formula, space group, case, experiment, functional, result
Cs₈AlO₄, Ibam, (011) surface, -, r²SCAN, surface energy 0.07 J/m2
YFeB4, Pbam, -, -, r²SCAN, density 5.43 g/cm³; energy above competing phases -21 meV/atom; cohesive energy 6.18 eV/atom; states at Fermi level 0.20 per eV per atom
CsAu₃, R3̄m, -, -, "r2SCAN, for the best-conducting or the mean polarisation", photon energy at which transitions between bands give an ε2 of 1 for the best-conducting or the mean polarisation 1.02 eV
SrC₂, Cmce, -, SrC2 (I4/mmm): volume 19.09 Å³/atom (diffraction), r²SCAN, volume 19.1 Å³/atom
NaNbO₃, R3c, -, -, "PBEsol, for one domain at 0 K", size of the longitudinal piezoelectric coefficient d along c 16.0 pC/N
orthorhombic GeS, -, -, -, r²SCAN, shear modulus 19 GPa; Young's modulus 44 GPa
AgNbS₂, R3m, carriers: both, -, "HSE06 with spin-orbit coupling where it matters, over all directions", mean electron effective mass 0.34 m_e
MoTc₂, P3̄m1, -, -, r2SCAN+rVV10, volume 14.7 Å³/atom
MgMnO₃, Pnma, -, -, r2SCAN+U, volume 9.1 Å³/atom
T2-MgAl₂C₂, P3̄m1, temperature: 300, -, r²SCAN, lattice thermal conductivity along c at 300 K by the Boltzmann equation in r2SCAN 14.90 W/(m K); rise in the lattice thermal conductivity in r2SCAN at 300 K with one isotope of each element 2.6 %
IrSiTe3, R-3, -, -, "r2SCAN with the gap of HSE06, with independent particles", film's extinction coefficient k at 365 nm 2.14; film's refractive index n at 365 nm 3.93
Li2In3Ge3, P63cm, -, -, PBEsol, volume 22.4 Å³/atom
CsAgSe, P63/mmc, (11-22) surface, -, r2SCAN+rVV10, surface energy 0.40 J/m2
InGaAl₂Sb₄, I4̄, -, -, r2SCAN+rVV10, net magnetic moment 0.00 μB/atom
half-Heusler TaCoSb, -, "(211) surface, non-spin-polarized", -, r²SCAN, surface energy 1.19 J/m2
CsAgSiTe₃, P2₁3, -, -, r²SCAN, volume 39.3 Å³/atom
Ti₄N₃, Cmmm, -, -, "phonons alone in r2SCAN, at 300 K", mean free path of electrons at 300 K in r2SCAN 4.4 nm
PbZrO₃, R3̄, -, "PbZrO3 (Pbam): volume 14.27 Å³/atom (100 K, diffraction)", r2SCANh, volume 17.7 Å³/atom
ScTaN₂, P6₃/mmc, -, -, r²SCAN, formation energy -1.87 eV/atom
ScTiNbB6, P6mm, -, -, r²SCAN, plasma energy in r2SCAN 2.76 eV; resistivity at 300 K of a square wire 8 nm wide in r2SCAN 42.6 μΩ cm; phonon-limited resistivity at 77 K by Ziman's formula in r2SCAN 0.59 μΩ cm; Drude lifetime of the electrons at 300 K in r2SCAN 45.4 fs; rise of the phonon-limited resistivity with temperature at 300 K in r2SCAN 0.532 % per K; ratio of the highest to the lowest resistivity by direction in r2SCAN 1.02
ReTcB₄, Pmm2, -, -, r²SCAN, formation energy -0.40 eV/atom
Cs2SnF6, P-3m1, -, -, r²SCAN, bulk modulus 25 GPa
Li3Se4, P-1, -, -, "r2SCAN+rVV10 with the gap of HSE06, with independent particles", film's extinction coefficient k at 193 nm 1.02; film's refractive index n at 193 nm 2.15
Ca₂HfZrN₄, I4̄m2, -, -, "r2SCAN, of the electrons alone, at long wavelengths", birefringence 0.326; refractive index 3.057